DFT results

crystal & symmetry & method & remark & ΔEf [eV atom⁻¹] & experimental value \\
\hline
Ti3Ni & Cmcm, #63 & LDA & doubtful: it includes the strain energy of another functional's geometry & -0.1 & - \\
YZn3 & Pnma, #62 & LDA & doubtful: it includes the strain energy of another functional's geometry & -0.4 & formation enthalpy = -158.2 kJ/mol (powder, 298 K, zinc vapour pressure by dew point) \\
Nb2V2S5Te3 & Pm, #6 & r2SCAN+D3(BJ) & - & -0.9 & - \\
Nb6Mo2CoNi3Cu4 & Fmm2, #42 & r²SCAN & - & 0.1 & - \\
HgB2C8N8 & P-3m1 & rVV10 & - & 0.3 & - \\
SrGeSe3 & C2/m, #12 & LDA & doubtful: it includes the strain energy of another functional's geometry & -0.9 & - \\
YPdAs2 & P4/nmm, #129 & r²SCAN & - & -1.0 & - \\
FeNb2O6 & C2/m, #12 & HSE & - & -2.5 & - \\
CdHg2Te3 & Cmc21, #36 & LDA & - & -0.1 & - \\
AsP3Te6 & Cm, #8 & rVV10 & - & 0.1 & - \\
PtNi6 & R-3, #148 & r2SCAN+rVV10 & doubtful: it includes the strain energy of another functional's geometry & 0.0 & - \\
Al2O3 & P63/mmc, #194 & r²SCAN & - & -3.2 & Al2O3 (phase not stated): formation enthalpy = -1669.8 kJ/mol (298 K) \\